At the DFT-LDA level, Hf₂Ti₃C₂N₃ [Imm2, #44] (+2% (001) biaxial strain, out-of-plane dimension fixed) shows a DOS near EF (about ±0.2 eV) of 0.353 states/eV per atom.

At the DFT (PBE) level, FeMn₂CSn [P4/mmm, #123] (at a pressure of 4 GPa) shows a DOS near EF (about ±0.2 eV) of 0.902 states/eV per atom, a spin polarisation in the vicinity of the Fermi level of -20.91 % and a max. atomic spin moment ms of 1.261 μ_B.

According to optB88-vdW, Au (gold) has a DOS near EF (about ±0.2 eV) of 0.293 states/eV per atom, an average electron speed at the Fermi level of 13.19 10⁵ m/s, a Voigt–Reuss–Hill shear modulus of 18.29 GPa, a polycrystalline Young's modulus (Hill) of 52.67 GPa, a C11 of 160.1 GPa and a C12 of 139.9 GPa. Experiment gives it a shear modulus of 27 GPa (polycrystal, pure, annealed), a Young's modulus of 74.5 GPa (electrodeposit), a C11 of 186 GPa (single crystal, 298 K, adiabatic) and a C12 of 163 GPa (single crystal, 300 K).

At the PBEsol+SOC level, TaGe [F4̄3m, #216] shows a DOS near EF (about ±0.2 eV) of 0.858 states/eV per atom and an average electron speed at the Fermi level of 3.548 10⁵ m/s.

According to rev-vdW-DF2, MoHfSeTe₃ [P3m1, #156] (+2% (0001) biaxial strain, out-of-plane dimension fixed) has a DOS near EF (about ±0.2 eV) of 0.240 states/eV per atom, an elastic strain energy of 7.634 meV atom⁻¹ and a mean in-plane normal stress in the tension-positive convention of 2.477 GPa.

According to DFT-LDA, beta-brass (ZnCu) [Pm-3m] has a DOS near EF (about ±0.2 eV) of 0.238 states/eV per atom and an average electron speed at the Fermi level of 12.95 10⁵ m/s.

According to PW91, TiHf₄CN₄ [R3m, #160] has a DOS near EF (about ±0.2 eV) of 0.300 states/eV per atom.

At the DFT (PBE) level, Co₂EuSi₂ [I4/mmm, #139] (remark: doubtful) shows a DOS near EF (about ±0.2 eV) of 1.041 states/eV per atom and a spin polarisation in the vicinity of the Fermi level of 50.90 %.

According to DFT (PBE), TmYAg2 [Fm-3m] (+0.75% biaxial strain in the (111) plane) has a DOS near EF (about ±0.2 eV) of 2.372 states/eV per atom, an average electron speed at the Fermi level of 1.578 10⁵ m/s, a spin polarisation in the vicinity of the Fermi level of -72.60 %, a max. atomic spin moment ms of 1.326 μ_B, an elastic strain energy of 0.935 meV atom⁻¹ and a mean in-plane normal stress in the tension-positive convention of 0.880 GPa.

At the PBE+D3(BJ) level, rock-salt CdTe [Fm-3m] (-4.5% biaxial strain in the (001) plane, other dimensions held) shows a DOS near EF (about ±0.2 eV) of 0.380 states/eV per atom, an average electron speed at the Fermi level of 6.501 10⁵ m/s, an elastic strain energy of 56.06 meV atom⁻¹ and a mean in-plane normal stress in the tension-positive convention of -8.377 GPa.

According to PBE+D3(BJ), ZrTaS₃Te [P3m1, #156] (in the unit cell of TaMoS₃Te) has a DOS near EF (about ±0.2 eV) of 0.716 states/eV per atom.

According to DFT (PBEsol), CaLu2ZrCu4 [R-3m] (+1.5% uniaxial strain along [0001]) has a DOS near EF (about ±0.2 eV) of 0.756 states/eV per atom.

At the revPBE level, InNiPtMn [F4̄3m, #216] shows a DOS near EF (about ±0.2 eV) of 0.584 states/eV per atom, an average electron speed at the Fermi level of 5.470 10⁵ m/s, a spin polarisation in the vicinity of the Fermi level of -29.10 % and a max. atomic spin moment ms of 3.706 μ_B.

At the DFT-LDA level, Nb₂TaN₃ [P6̄m2, #187] (+3% equibiaxial strain in (0001)) shows a DOS near EF (about ±0.2 eV) of 0.133 states/eV per atom.

According to r2SCAN meta-GGA, MoReSe4 [P-6m2] (remark: doubtful: a missing or small moment may come from starting with too little spin, or none) has a DOS near EF (about ±0.2 eV) of 0.551 states/eV per atom.

At the DFT (PBEsol) level, In₂CTe [R3̄m, #166] shows a DOS near EF (about ±0.2 eV) of 0.350 states/eV per atom and an average electron speed at the Fermi level of 7.882 10⁵ m/s.

According to r2SCAN meta-GGA, MoNb [Pm3̄m, #221] has a DOS near EF (about ±0.2 eV) of 0.567 states/eV per atom, an average electron speed at the Fermi level of 8.569 10⁵ m/s and a relative total energy (Cmm2 phase taken as zero) of -64.66 meV atom⁻¹.

At the DFT (PBE) level, AlTb₃ [Pm3̄m, #221] (+2% axial strain in the [111] direction) shows a DOS near EF (about ±0.2 eV) of 4.260 states/eV per atom, an average electron speed at the Fermi level of 0.760 10⁵ m/s, a spin polarisation in the vicinity of the Fermi level of -72.64 %, a max. atomic spin moment ms of 5.738 μ_B, an elastic strain energy of 2.751 meV atom⁻¹ and a uniaxial tensile stress (negative in compression) of 1.605 GPa.

According to PBE+D3(BJ), BiSe₃ [P4/mmm, #123] (remark: doubtful) has a DOS near EF (about ±0.2 eV) of 0.637 states/eV per atom and an average electron speed at the Fermi level of 8.938 10⁵ m/s.

At the DFT-LDA level, Fe3NiB2 [Fmm2] (+1% biaxial strain in the (001) plane) shows a DOS near EF (about ±0.2 eV) of 1.044 states/eV per atom, a spin polarisation in the vicinity of the Fermi level of -27.38 %, a max. atomic spin moment ms of 1.632 μ_B, an elastic strain energy of 1.927 meV atom⁻¹ and a mean in-plane normal stress in the tension-positive convention of 3.408 GPa.

At the optB88-vdW level, NbP (niobium monophosphide) [P6̄m2, #187] (-2.25% equibiaxial strain in (101̄0)) shows a DOS near EF (about ±0.2 eV) of 0.354 states/eV per atom, an average electron speed at the Fermi level of 3.229 10⁵ m/s, an elastic strain energy of 17.51 meV atom⁻¹ and a mean in-plane normal stress in the tension-positive convention of -7.757 GPa.

According to r2SCAN meta-GGA, Cu₃PTe₄ [I4̄2m, #121] (+2% (100) biaxial strain, out-of-plane dimension fixed) has a DOS near EF (about ±0.2 eV) of 0.186 states/eV per atom, an elastic strain energy of 7.413 meV atom⁻¹ and a mean in-plane normal stress in the tension-positive convention of 2.327 GPa.

At the DFT (PBE) level, AlGaCo [F4̄3m, #216] shows a DOS near EF (about ±0.2 eV) of 0.649 states/eV per atom, an average electron speed at the Fermi level of 5.621 10⁵ m/s, a Voigt–Reuss–Hill shear modulus of 42.52 GPa, a polycrystalline Young's modulus (Hill) of 113.6 GPa, a C11 of 169.7 GPa and a C12 of 88.48 GPa.

At the DFT (PBE) level, Ti2PdCu [Pmm2] (on the lattice of Ti2PdAu) shows a DOS near EF (about ±0.2 eV) of 1.144 states/eV per atom and an average electron speed at the Fermi level of 2.391 10⁵ m/s.

At the WC level, Al₃In [Cmmm, #65] shows a DOS near EF (about ±0.2 eV) of 0.399 states/eV per atom, an average electron speed at the Fermi level of 11.62 10⁵ m/s, a Voigt–Reuss–Hill shear modulus of 15.48 GPa, a polycrystalline Young's modulus (Hill) of 42.82 GPa, a polycrystalline Poisson's ratio ν (Hill average) of 0.383 and a speed of sound (longitudinal, polycrystalline) of 4.346 km/s.

At the DFT (PBE) level, MnFe3 [P4/mmm] (-1% biaxial strain in the (110) plane) shows a DOS near EF (about ±0.2 eV) of 1.100 states/eV per atom, an average electron speed at the Fermi level of 2.615 10⁵ m/s, a spin polarisation in the vicinity of the Fermi level of 48.25 %, a max. atomic spin moment ms of 2.153 μ_B, an elastic strain energy of 1.693 meV atom⁻¹ and a mean in-plane normal stress in the tension-positive convention of -2.405 GPa.

At the DFT-LDA level, NbHfCN [R3m, #160] (-3% axial strain in the [11̄00] direction) shows a DOS near EF (about ±0.2 eV) of 0.309 states/eV per atom, an average electron speed at the Fermi level of 6.941 10⁵ m/s, an elastic strain energy of 15.01 meV atom⁻¹ and a uniaxial tensile stress (negative in compression) of -14.28 GPa.

According to r2SCAN+rVV10, SiGe₂C [P3m1, #156] has a DOS near EF (about ±0.2 eV) of 0.393 states/eV per atom and an average electron speed at the Fermi level of 7.842 10⁵ m/s.

According to WC, Rb2KVF6 [Fm-3m] has a DOS near EF (about ±0.2 eV) of 0.754 states/eV per atom, a spin polarisation in the vicinity of the Fermi level of 100 % and a max. atomic spin moment ms of 1.814 μ_B.

According to PBE+D3(BJ), Bi₃InTe₃ [R3m, #160] (+2% equibiaxial strain in (0001)) (remark: doubtful: the average over energy may be far from the value at the Fermi level itself, and can even change the other way) has a DOS near EF (about ±0.2 eV) of 0.527 states/eV per atom.

According to r2SCAN+D3(BJ), MoNbSe₃Te [P3m1, #156] (+1% equibiaxial strain in (0001)) has a DOS near EF (about ±0.2 eV) of 0.508 states/eV per atom, an elastic strain energy of 2.340 meV atom⁻¹ and a mean in-plane normal stress in the tension-positive convention of 1.859 GPa.

At the r2SCAN+rVV10 level, MoTaS₃Se [P3m1, #156] (+3% equibiaxial strain in (0001)) shows a DOS near EF (about ±0.2 eV) of 0.415 states/eV per atom.